When trigonal Mg4TaNbO9 (P3c1, No. 158) is calculated with HSE06, the V/N is 10.7 Å³/atom.
When Ni2Co5CuAl8 (Amm2) is calculated with PBEsol, the V/N is 11.6 Å³/atom.
When Sc-site Ti (TiSc) (next to 2 As and 3 S) in monoclinic Sc8As4S3 (C2/m, No. 12) (1 in 16) is calculated with MS-PBEl, the density of states N(E) averaged over approximately EF ± 0.4 eV is 0.415 states/eV per atom.
We ran r²SCAN on neutral antisite Ta on the Mo sublattice (TaMo) (site 1 of 7) in triclinic Ta2Mo13 (P-1, No. 2) (30-atom cell) and found that its mean outward relaxation of the nearest neighbours around the defect is 0.022 angstrom and its maximum change in position of a host atom is 0.024 angstrom.
We ran r²SCAN on a monoclinic Mg2Zn2Se3Te(010) slab (Cm, No. 8) (6.3 Å film) and found that its E_surf is 0.46 J m-2.
When P-site N (NP) (site 1 of 2) in hexagonal Sc4P3Te (P63/mmc, No. 194) (1 in 18) is calculated with r²SCAN, the energy of substitution is 0.85 eV.
When a neutral missing Y atom (VY) in tetragonal YAsTe (P4/nmm, No. 129) (48-atom cell) is calculated with MS-PBEl (remark: doubtful: the cells may differ in a second way, such as a distortion that only some of them made, so their differences needn't come from the stated change), the density of states N(E) averaged over approximately EF ± 0.4 eV is 0.359 states/eV per atom.
When Te-site Bi (BiTe) in monoclinic Pt2Se3Te (P2/m, No. 10) (1 in 4) is calculated with rev-vdW-DF2 (remark: doubtful: it includes the strain energy of another functional's geometry), the energy of substitution is 0.24 eV.
When monoclinic Ca3V2O8 (C2/m, No. 12) is calculated with PBEsol, the formation enthalpy is -2.84 eV atom⁻¹. As measured, Ca3V2O8 (R3c) has a formation enthalpy of -3780 kJ/mol (298 K, thermochemical tables).
When triclinic Mg2Ge2PAs3 (P1, No. 1) is calculated with HSE06, the V/N is 23.9 Å³/atom.
When cubic YbHg (Pm-3m, No. 221) is calculated with r²SCAN+D4 (remark: doubtful: the average over energy may be far from the value at the Fermi level itself, and can even change the other way), the density of states N(E) averaged over approximately EF ± 0.4 eV is 4.947 states/eV per atom.
We ran HSE06 on Ga substituting for Al in β1-Cu3Al (Fm-3m) (1 in 8) and found that its density of states N(E) averaged over approximately EF ± 0.4 eV is 0.226 states/eV per atom.
We ran r²SCAN on Se-site Cl (ClSe) (site 4 of 6) in a sheet of PdZrWSe6 (1 in 18) and found that its lattice parameter a is 3.408 angstrom, its unit-cell parameter b is 19.15 angstrom, its thickness t measured between outermost atomic centres is 3.886 angstrom, its mean dopant-site bond length (CN = 3) is 2.557 angstrom and its relative change in area per atom is -0.318 %.
When Al-site Ti (Ti_{Al}) (site 2 of 2) in D022 VAl3 (1 in 27) is calculated with HSE12s, the density of states N(E) averaged over approximately EF ± 0.4 eV is 0.147 states/eV per atom.
We ran PBEsol on a neutral missing Al atom (VAl) (site 1 of 2) in orthorhombic Ga5Al3P8 (Pmm2, No. 25) (32-atom cell) and found that its theoretical max. energy gap near EF is 0.928 eV and its theoretical gap between the highest occupied and lowest unoccupied levels is 0.000 eV.
When a neutral missing vanadium atom (Va_{V}) in a sheet of MgV2O2F8 (26-atom cell) is calculated with PBEsol, the total magnetic moment per cell is 1 Bohr magnetons and the largest atomic spin magnetic moment is 0.356 Bohr magnetons.
When a neutral missing C atom (VC) (next to 6 Hf) in cubic Hf3ZrC4 (Pm-3m, No. 221) (64-atom cell) is calculated with r²SCAN (remark: doubtful: the k-mesh, or the interpolation on it, may be too coarse), the density of states N(E) averaged over approximately EF ± 0.4 eV is 0.126 states/eV per atom.
When Bi-site Sn (SnBi) (site 2 of 2) in rhombohedral BaBiO3 (R3, No. 146) (1 in 8) is calculated with mBEEF, the total magnetic moment per cell is 1 Bohr magnetons and the largest atomic spin magnetic moment is 0.181 Bohr magnetons.
When a neutral missing Br atom (VBr) (site 1 of 2) in rhombohedral Sc7NiBr12 (R-3, No. 148) (40-atom cell) is calculated with r²SCAN, the mean outward relaxation of the nearest neighbours around the defect is 0.206 angstrom and the maximum change in position of a host atom is 0.340 angstrom.
When a sheet of HfSn4S9Se (Cm) (2 layers) is calculated with LDA, the conduction band minimum below the vacuum level is 5.76 eV.
When a tetragonal PtPd5Ag4(110) slab (P4/mmm, No. 123) (5.9 Å film) is calculated with r²SCAN, the E_surf is 1.48 J m-2.
When Mg substituting for Ti in TiWMn4 (F-43m) (1 in 4) is calculated with mBEEF (remark: doubtful: it includes the strain energy of another functional's geometry), the energy of substitution is 1.38 eV.
We ran PBEsol on tetragonal Sc3CoPd2 (P4/mmm, No. 123) and found that its lattice parameter a is 3.162 angstrom and its lattice parameter c is 9.885 angstrom.
When hexagonal MgMnZn4Se6 (P-6, No. 174) is calculated with SevenNet-0 (machine-learned potential), the formation enthalpy is -0.65 eV atom⁻¹.
We ran TM on a film with its surfaces parallel to the (001) planes of Ni3P (about 10 Å thick, with Pt for the outermost Ni) and found that its work function Φ is 4.60 eV.
We ran r²SCAN on a neutral Mg vacancy (site 5 of 5) in Mg14GaSn (P4/mmm) (32-atom cell) and found that its mean outward relaxation of the nearest neighbours around the defect is -0.037 angstrom and its maximum change in position of a host atom is 0.173 angstrom.
When a C54 TiGe2(110) slab (Fddd, No. 70) (8.6 Å film) is calculated with HSE06, the theoretical Eg is 0.00 eV. In the lab, bulk TiGe2 (Fddd) shows a band gap of 0 eV (metallic, no gap).
We ran HSE06 on Fe substituting for Ge (3-fold site) in ZrGe2N4 (R3m) (1 in 8) and found that its theoretical max. energy gap near EF is 1.542 eV, its theoretical gap between the highest occupied and lowest unoccupied levels is 0.000 eV, its total magnetic moment per cell is 4 Bohr magnetons and its largest atomic spin magnetic moment is 3.687 Bohr magnetons.
When Ga-site Si (SiGa) in tetragonal LaYPd5Ga2 (P4/mmm, No. 123) (1 in 8) is calculated with SG4, the density of states N(E) averaged over approximately EF ± 0.4 eV is 0.488 states/eV per atom.
We ran PBEsol on orthorhombic KNaPtAs2 (Cmcm, No. 63) and found that its V/N is 23.9 Å³/atom.
When the (010) surface of La2NiPtO6 (P21/c) (8.5 Å film) is calculated with HSE12s, the net magnetic moment μ is 0.07 Bohr magnetons per atom.
We ran r²SCAN on neutral antisite Mg on the Zr sublattice (MgZr) (site 2 of 2) in orthorhombic MgZr3N (Pmmm, No. 47) (30-atom cell, from the pure elements) and found that its ΔEf is 1.22 eV.